{"formula": "rhombohedral ordered In₀.₅Ga₀.₅P₀.₅As₀.₅", "sg": "R3m", "xc": "PBE", "atomic volume [Å3/atom]": 25.1}
{"formula": "orthorhombic aluminum antimonide (AlSb)", "sg": "Cmcm", "xc": "PBE", "atomic volume [Å3/atom]": 24.1, "measured": "AlSb (F-43m): volume 28.86 Å³/atom (diffraction)"}